First-principles data

La$_2$S$_2$Te in P$\bar{3}$m1 was studied in HSE06, where its theoretical bandgap energy equals 2.60 eV. Within MN12-SX, AlRbP in C2/m (keeping the RbInP lattice) is found to have a theoretical bandgap energy of 1.42 eV. Cu2InNiF8 in Cmmm was studied in HSE06, where its theoretical bandgap energy equals 0.38 eV. ZrPb$_2$O$_2$Se$_2$ in I4/mmm (uniaxial strain ∥ [110]: +3%) was studied in DD-r²SCANH, where its theoretical bandgap energy equals 1.94 eV. wurtzite InP in P6$_3$mc ((10$\bar{1}$0)-plane biaxial strain: -2.4%) was studied in HSE06, where its theoretical bandgap energy equals 1.58 eV. In the lab, InP (P63mc) shows a band gap of 1.42 eV (nanostructure, 300 K, photoluminescence). Within PBEsol, ZnGeF$_6$ in P$\bar{3}$1c is found to have a theoretical bandgap energy of 4.39 eV. Within mBJ, In$_3$ZnAsTe$_4$ in P1 is found to have a theoretical bandgap energy of 1.30 eV. NiCuTl$_2$Cl$_6$ in P$\bar{3}$m1 was studied in PBEsol, where its theoretical bandgap energy equals 0.00 eV. Within HSE06+D3(BJ), C$_2$H$_{18}$CdN$_2$O$_{12}$S$_2$ in P$\bar{1}$ (P = 1.5 GPa) is found to have a theoretical bandgap energy of 6.64 eV. Zn$_2$Ge$_2$PAs$_3$ in P1 (C2-ordered) was studied in HSE06, where its theoretical bandgap energy equals 1.38 eV. Within r2SCAN, IrBa$_2$S$_6$ in Fm$\bar{3}$m is found to have a theoretical bandgap energy of 0.00 eV. Sc$_5$Sb$_4$S in I4/m was studied in HSEsol, where its theoretical bandgap energy equals 0.00 eV.